Simulation summary

We ran DFT-r2SCAN on FrCuF3 [C2] and found that its volume is 17.8 Å³/atom. When ZnFeInO4 [Imma] is calculated with r2SCAN+U+rVV10, the volume is 11.6 Å³/atom. When RbRuCl6 [C2/c, No. 15] is calculated with r2SCAN+rVV10, the volume is 25.3 Å³/atom. We ran DFT-r2SCAN on ordered NaIn0.5Al0.5Te2 [I-4, No. 82] and found that its volume is 36.1 Å³/atom. We ran DFT-r2SCAN on Rb2B11C [P4mm, No. 99] and found that its volume is 10.7 Å³/atom. When Pb7Mn2O11 [R3] is calculated with r2SCAN+U, the volume is 21.5 Å³/atom. We ran DFT-PBE on AgI3 [R-3m, No. 166] and found that its volume is 41.2 Å³/atom. When TbCoGa5 [P4/mmm, No. 123] is calculated with DFT-PBE, the volume is 17.5 Å³/atom. We ran DFT-PBE on Tl4GaCl5 [R-3m, No. 166] and found that its volume is 33.4 Å³/atom. We ran DFT-PBE on ScMn6Ge6 [P6/mmm] and found that its volume is 14.2 Å³/atom. Measurements on ScMn6Ge6 (P6/mmm) find a volume of 14.33 Å³/atom (diffraction). We ran DFT-r2SCAN on Sr2LaOsO6 [Pc] and found that its volume is 14.7 Å³/atom. We ran PBE0 on Rb2KFeF6 [Fm-3m] and found that its volume is 17.9 Å³/atom. Experimentally, Rb2KFeF6 (Fm-3m) has a volume of 17.44 Å³/atom (293 K, diffraction). We ran DFT-r2SCAN on Ca3SiN [Pm-3m, No. 221] and found that its volume is 21.9 Å³/atom. When TbCoSi2 [Cmcm, No. 63] is calculated with DFT-PBE, the volume is 16.2 Å³/atom. In experiments on it, the volume is 16.33 Å³/atom (diffraction). When ThCr2Si2-type TlCo2S2 [I4/mmm] is calculated with DFT-PBE, the volume is 18.2 Å³/atom. In experiments on it, the volume is 18.13 Å³/atom (diffraction). We ran r2SCAN+U on LiAlVF6 [P4_2nm, No. 102] and found that its volume is 10.6 Å³/atom. When NaSbTeSe [Pm, No. 6] is calculated with DFT-r2SCAN, the volume is 30.7 Å³/atom. We ran r2SCAN+D4 on GeBrCl4 [P1, No. 1] and found that its volume is 30.7 Å³/atom. We ran DFT-PBE on K4CaSb2 [P-4m2, No. 115] and found that its volume is 37.9 Å³/atom. We ran DFT-PBE on Ta3RhB4 [C2/m, No. 12] and found that its volume is 11.0 Å³/atom. We ran r2SCAN+U on cubic Rb2TiF6 [Fm-3m] and found that its volume is 17.6 Å³/atom. When NaGe2VO6 [C2/c, No. 15] is calculated with r2SCAN+rVV10, the volume is 11.4 Å³/atom. In experiments on NaGe2VO6 (C2/c), the volume is 11.60 Å³/atom (diffraction). When Sr2TlBi5 [I4/mmm, No. 139] is calculated with DFT-r2SCAN, the volume is 34.4 Å³/atom. We ran r2SCAN+rVV10 on Cs2Pa(O2)F5 [P1, No. 1] and found that its volume is 18.6 Å³/atom.